Computed values

We ran DFT-PBEsol on VMoN2 (Pmm2) and found that its mean atomic volume is 9 A^3/atom.
We ran revPBE on Nb<sub>2</sub>SiAs (#194) and found that its N(E) within ~0.2 eV of E<sub>F</sub> is 0.406 states/eV per atom.
We ran DFT-PBEsol on B1 RbF and found that its polycrystalline shear modulus in the Voigt-Reuss-Hill approximation is 14.44 GPa, its VRH Young's modulus is 37.13 GPa, its single-crystal elastic constant C11 is 59.55 GPa, its single-crystal elastic constant C12 is 13.56 GPa and its single-crystal elastic constant C44 is 10.48 GPa. When it is measured, the shear modulus is 12.7 GPa (single crystal, Voigt-Reuss-Hill average of single-crystal constants), the Young's modulus is 33.35 GPa (NaCl structure, polycrystal, 298 K, Voigt-Reuss-Hill average of single-crystal constants, from single-crystal elastic constants), the C11 is 55.25 GPa (300 K), the C12 is 13.95 GPa (NaCl structure, single crystal, 298 K, adiabatic, ultrasonic) and the C44 is 9.1 GPa (rock salt, single crystal).
We ran DFT-PBEsol on CoCuAl<sub>2</sub> (#225) and found that its bulk resistivity at room temperature is 10 μΩ·cm.